Formula	Symmetry	System	Theory	Remark	V/N [Å3/atom]	experimental value
TlNaSn<sub>2</sub>I<sub>6</sub>	No. 123	-	PET-MAD-S 1.6 (machine-learned potential)	-	46.8	-
PbSiC<sub>2</sub>	No. 115	-	PET-OMAD-S (machine-learned potential)	-	13.8	-
GeSi3C6	Cm	-	GFN1-xTB (tight binding)	doubtful: it relaxed to a cell whose proportions differ from the given one's by over 8%	10.5	-
MgSnN2	P3m1	at 20 GPa	PET-OMAD-S (machine-learned potential)	-	12.4	-
zinc-blende boron monophosphide	No. 216	-	PET-OMat-S+D3(BJ) (machine-learned potential)	-	11.4	volume 11.68 Å³/atom (diffraction)
NaCl-type potassium iodide	-	-	SCAN	-	44.0	volume 44.09 Å³/atom (diffraction)
10H-zinc(II) sulfide	-	-	Stillinger-Weber (force field)	-	19.7	volume 19.76 Å³/atom (10-layer polytype, diffraction)
YHf<sub>2</sub>Zr	No. 25	+2.4% uniaxial strain along [001]	PBEsol	-	23.9	-
ordered Cd<sub>0.5</sub>Zn<sub>0.5</sub>Te	No. 160	+1% biaxial strain in the (0001) plane	LDA	-	30.8	-
CuAl<sub>7</sub>	No. 12	-	EAM (force field)	-	14.8	-
L12 Pd<sub>3</sub>Au	No. 221	-	PBE	-	15.9	-
Mo2O5	Cmmm	-	LDA	-	12.7	-
Ga7Te10	R32	-	PET-OMat-S (machine-learned potential)	-	33.6	volume 31.10 Å³/atom (diffraction)
ZnInAl	P4mm	-	PBEsol	-	19.8	-
TiSi<sub>5</sub>N<sub>8</sub>	No. 82	-	PET-MAD-S 1.6 (machine-learned potential)	-	10.1	-
CoAg	No. 38	-	MACE-MPA-0 (machine-learned potential)	-	14.7	-